Simulation summary

compound & symmetry & system & experiment & method & remark & result \\
\hline
Nb2N3 & Pnma & - & - & r2SCAN & - & volume 10.0 Å³ per atom \\
In7AlAs8 & F-43m & - & - & r2SCAN & - & lattice thermal conductivity along a at 300 K by the Boltzmann equation in r2SCAN 16.67 W/(m K); lattice thermal conductivity along b at 300 K by the Boltzmann equation in r2SCAN 16.67 W/(m K); lattice thermal conductivity along c at 300 K by the Boltzmann equation in r2SCAN 16.67 W/(m K); free path beyond which half of the heat is carried at 300 K by the Boltzmann equation in r2SCAN 316.3 nm; mean lattice thermal conductivity with one isotope of each element at 300 K by the Boltzmann equation in r2SCAN 16.70 W/(m K); share of the heat-carrying phonons' scattering that is by four-phonon collisions at 300 K by the Boltzmann equation in r2SCAN 15.0 % \\
As2S5 (arsenic pentasulfide) & P2_1/c & (11-4) slab & - & r2SCAN+rVV10 & - & surface energy 0.17 J/m² \\
BiCuTe2 & Pnma & - & - & a photodiode's simulation (drift-diffusion, with HSE06's gap and carriers and r2SCAN+rVV10's spectrum) & - & photodiode bandwidth 9.29 GHz; bandwidth-efficiency product 9.29 GHz; saturation current density 2892.5 A/cm²; quantum efficiency at 940 nm 100 % \\
Tb2SeS & I41/amd & - & - & r2SCAN with the coupling to phonons & - & Sommerfeld coefficient γ in r2SCAN 7.74 mJ/(mol K²) \\
wurtzite-derived Zn3WN4 & - & - & - & at 0 K, r2SCAN+rVV10 & - & largest clamped Pockels coefficient r 1.79 pm/V; largest clamped n³r 30.4 pm/V; clamped n³r over the permittivity along the field in the best direction 2.33 pm/V \\
NdGaSb2 & I-42d & - & - & HSE06 & 4f levels left out & calculated band gap 0.00 eV \\
InAl2N3 & Cmc2_1 & - & - & r2SCAN, static, by perturbation theory & - & static d for like polarisations in the best direction 2.74 pm/V; powder's static d 1.56 pm/V \\
MgCr2Nb2S8 & Imm2 & - & - & r2SCAN & - & formation energy -1.19 eV per atom \\
K2PdSe2 & Immm & - & - & AMSET without the carriers' screening of phonons (r2SCAN's bands fitted to HSE06's, with spin-orbit coupling) & - & mobility of holes at 600 K by AMSET 6 cm²/(V s); peak power factor with holes at 600 K by AMSET 8.3 μW/(cm K²); Seebeck coefficient with 10¹⁹ holes per cm³ at 600 K by AMSET 471 μV/K; peak figure of merit with holes at 600 K for an assumed lattice 0.40; mobility of holes at 600 K by AMSET along the second-best axis 4 cm²/(V s); rate at which polar phonons scatter holes in the pure crystal at 600 K 323.1 per ps \\
BaRhP & P2_13 & - & - & r2SCAN & - & spin polarisation of the current, negative for the minority spin 0.00 %; lowest plasma frequency of any direction 2.29 eV; highest plasma frequency of any direction 2.29 eV; resistivity times mean free path 39.8 10⁻¹⁶ Ω m²; resistivity times mean free path, along the best axis 39.8 10⁻¹⁶ Ω m²; resistivity times mean free path, along the worst axis 39.8 10⁻¹⁶ Ω m² \\
Mn2Ga3 & P4/m & (100) slab & - & r2SCAN & - & surface energy 1.13 J/m² \\
chalcopyrite silver indium telluride & - & - & - & AMSET without the carriers' screening of phonons (r2SCAN's bands fitted to HSE06's, with spin-orbit coupling) & - & Seebeck coefficient with 10¹⁹ electrons per cm³ at 600 K by AMSET -116 μV/K; rate at which polar phonons scatter electrons in the pure crystal at 600 K 30.7 per ps; share of polar phonons in the pure crystal's scattering of electrons at 600 K 93 %; conductivity with 10¹⁹ electrons per cm³ at 600 K by AMSET 449 S/cm \\
RbSbBrF3 & P-1 & - & - & perturbation theory (r2SCAN) & - & electronic permittivity, as AMSET was given it 2.9 \\
AlGe & Pnnm & - & - & r2SCAN & - & magnetic moment 0.00 μB per atom \\
half-Heusler TaRuSb & - & - & - & DD-r2SCANH with spin-orbit coupling & - & excess of the least direct gap over the band gap by DD-r2SCANH 1.11 eV \\
SrAu2O4 & I4_1/a & - & volume = 13.88 Å³/atom (diffraction) & r2SCAN+U & - & volume 14.0 Å³ per atom \\
SnClF (tin(II) chloride fluoride) & Pnma & - & - & HSE06 & - & calculated band gap 4.22 eV \\
YMoN3 & C2/c & - & - & G0W0 with spin-orbit coupling & - & calculated band gap 3.08 eV \\
Ca3Al2O6 (tricalcium aluminate) & I4/mmm & - & - & r2SCAN & - & lattice thermal conductivity in its best direction at 300 K by the Boltzmann equation in r2SCAN 8.43 W/(m K) \\
LuAlO3 (LuAP) & Pnma & - & - & an optimally tuned hybrid with spin-orbit coupling & - & calculated band gap 8.89 eV \\
Zr2As3Se & P4mm & - & - & PBEsol & - & bulk modulus 120 GPa \\
Ta4GaSi & I422 & (111) surface & - & r2SCAN & - & surface energy 2.64 J/m² \\
Hf5Ge3 & I4/mcm & - & - & r2SCAN & - & bulk modulus 139 GPa \\
BaMg3GeN4 & Cm & - & - & r2SCAN & - & density 4.58 g/cm³; energy above competing phases 17 meV/atom; cohesive energy 4.16 eV/atom \\
L21 Cu2TiIn & - & (331) slab & - & r2SCAN & - & work function 4.59 eV \\
Mg30MnVO32 & P4/mmm & - & - & r2SCAN+U & - & density 3.72 g/cm³; energy above competing phases 10 meV/atom \\
Cu5Zn2Ge & Pm & - & - & r2SCAN & - & logarithmic mean energy of the phonons that couple in r2SCAN 14.5 meV; product of λ and the phonons' mean square energy 86.2 meV² \\
Mg2HgTe3 & Cc & - & - & AMSET (on r2SCAN's bands) & - & mobility of electrons in the photodiode 142.9 cm²/(V s); mobility of holes in the photodiode 17.0 cm²/(V s) \\
Fe8Co2Si & C2/m & - & - & r2SCAN+DMFT at 600 K with a fixed double counting, paramagnetic, with an assumed rate for phonons & - & resistivity at 600 K by DMFT 99 μΩ cm; paramagnet's Seebeck coefficient at 600 K by DMFT -1 μV/K \\
ordered MoSe0.5S1.5 & P3m1 & - & - & phonons at Γ and the response to a field (r2SCAN+rVV10) & - & static permittivity, as AMSET was given it 12.3; polar phonon's effective energy 39 meV \\
BaY2NiO5 & Immm & (011) slab & - & r2SCAN+U & - & surface energy 1.16 J/m² \\